We ran rev-vdW-DF2 on a freestanding sheet of copper(I) gallium oxide (R3m, No. 160) (layer count 1) and found that its ⟨d_NN⟩ is 1.901 angstrom, its thickness d from the bottommost to the topmost atom is 8.817 angstrom and its unit-cell parameter a is 3.093 angstrom. When Ag2GeS3 (Cmc21) is calculated with HSE06, the calculated band gap is 1.60 eV. As measured, it has a band gap of 1.98 eV (optical absorption edge).